Calculated properties

PBE+D3(BJ) gives Ga2PAs (Cm) a volume of 21.6 Å³/atom.
In the lab, unstrained BaSnO3 (Pm-3m) shows a volume of 13.87 Å³/atom (diffraction). rigid-ion Morse (force field) gives cubic BaSnO3 (Pm-3m) (+1% uniaxial strain along [001]) a volume of 14.1 Å³/atom.
PET-OMat-S (machine-learned potential) predicts that Pb2SiGe3 (Cm, No. 8) has a bulk modulus of 44 GPa.
DFT (LDA) gives PtCo6Fe5 (Pmmm, No. 47) a density of states within about 0.4 eV of the Fermi level of 1.052 states/eV per atom, a spin polarisation near the Fermi level of -36.74 % and a largest spin moment on one atom of 2.588 μB.